Sr3CaPb2Sn2O12 (P1) / PBEsol / cell volume per atom: 13.7 Å3/atom
AuAlF6 (R-3) / r²SCAN / cell volume per atom: 12.1 Å3/atom
hexagonal Pt$_{5}$Ba (P6/mmm) / HSE06 / cell volume per atom: 19.2 Å3/atom
tetragonal AlZnCu$_{4}$TiSc (P4/mmm) / LAK / cell volume per atom: 14.5 Å3/atom
monoclinic Sc$_{4}$TeSe$_{5}$ (C2) / AM05 / cell volume per atom: 24.8 Å3/atom
D022 Ni$_{3}$Ta, under biaxial strain of +2.4% in the (100) plane / r²SCAN+SOC / cell volume per atom: 12.2 Å3/atom; vs lab value: unstrained Ni3Ta (I4/mmm): volume 12.26 Å³/atom (diffraction)
hexagonal WNbSe$_{2}$Te$_{2}$ (P$\bar{6}$m2) / r²SCAN+rVV10 / cell volume per atom: 23.8 Å3/atom
wurtzite MnTe (P6$_{3}$mc) / r²SCAN+rVV10 (remark: not the ground state) / cell volume per atom: 31.9 Å3/atom; vs lab value: MnTe (P63/mmc): volume 25.25 Å³/atom (diffraction)
monoclinic CdAgCsO$_{2}$ (C2/m) / r²SCAN / cell volume per atom: 20.7 Å3/atom
Cr3N (P6322), -4.5% biaxial strain in the (0001) plane / r²SCAN+rVV10 / cell volume per atom: 9.5 Å3/atom
tetragonal Sn$_{4}$Ni (I4/mmm), under biaxial strain of -1.2% in the (001) plane / optB88-vdW / cell volume per atom: 24.1 Å3/atom
trigonal Sn$_{2}$SrTe$_{3}$ (P$\bar{3}$m1) / MS0 / cell volume per atom: 34.1 Å3/atom